Formula, Space group, System, experiment, Theory, Calculated electronic band gap [eV]
γ-InSe, R3m, -, "band gap 1.25 eV (γ, single crystal, 298 K, PL peak energy, exfoliated multilayer flake about 20 nm thick, photoluminescence)", LDA, 0.18
monoclinic tin platinum sulfide SnPtS4, P2/m, "ultrathin sheet, 1 layer", -, HSE06, 2.15
β-Ga2O3, C2/m, -, band gap 4.8 eV, GLLB-SC, 4.55
cubic Na2S, -, "(110) surface, 11.6 Å film", -, revPBE+D3, 2.29
monoclinic Hf-Ti-Au-Zn compound Hf2Ti2AuZn, Cm, -, -, PBEsol, 0.00
YBiI6, R3, "sheet, 2 layers", -, HSE06@PBE, 3.86
monoclinic ZrPtS2Se2, Pm, "ultrathin sheet, 2 layers", -, HSE06@PBE, 0.87
monoclinic Sn2GeS2Se4, Cm, "ultrathin sheet, 2 layers", -, PBE+D3(BJ), 0.29
rhombohedral magnesium sulfide MgS2, R-3m, -, -, r²SCAN, 1.40
tetragonal barium strontium bismuth chloride BaSrBiCl, P4/mmm, -, -, PBE+D3(BJ), 0.00
H2CdO2, P-3m1, "sheet, 1 layer", "H2CdO2 (P-3m1): band gap 4.45 eV (nanostructure, 40 nm, optical absorption)", r2SCAN+D3(BJ), 2.88
Ga10AlInP10As2, P1, -, -, PBEsol, 0.47
rhombohedral Bi2Se3, R-3m, "ultrathin sheet, 1 layer", "Bi2Se3 (tetradymite-type, 6 quintuple layers, R-3m): optical gap 0.5 eV (few layers, film, 6 layers, optical absorption)", HSE06, 1.50
wurtzite CdS, P63mc, "(11-20) surface, 8.3 Å film", bulk CdS (P63mc): band gap 2.5 eV, r²SCAN, 2.34
In2Si2O7, C2/m, -, -, HSE06@PBE, 4.70
rhombohedral Ba-Pb compound BaPb3, R-3m, "(0001) surface, 14.3 Å film", "bulk BaPb3 (R-3m): band gap 0 eV (a metal, no gap)", PBEsol, 0.00
LiMgAs, F-43m, "(110) surface, 6.6 Å film", -, PBE, 1.25
Ge2AsP, Cm, "sheet, 1 layer", -, PBE0@PBE, 2.84
rhombohedral BiSbTe3, R3m, -, -, HSE06+D3(BJ), 0.32
tetragonal barium magnesium germanide BaMgGe, P4/nmm, "(100) surface, 9.3 Å film", -, PBE, 0.00
tetragonal GeSe2, I-42d, "(110) surface, 12.8 Å film", "bulk GeSe2 (amorphous): optical gap 2.18 eV (298 K, Tauc gap)", HSE06, 2.38
B2 CoAl, Pm-3m, "(110) surface, 16.2 Å film", "bulk CoAl (Pm-3m): band gap 0 eV (metallic, no gap)", WC, 0.00
CsCl-type YRh, -, "(110) surface, 4.8 Å film", -, PBE, 0.00
alpha-GeS, -, "ultrathin sheet, 3 layers", "GeS (Pnma): band gap 1.6 eV (nanostructure, 60 layers, absorption edge)", PBE0@PBE, 2.60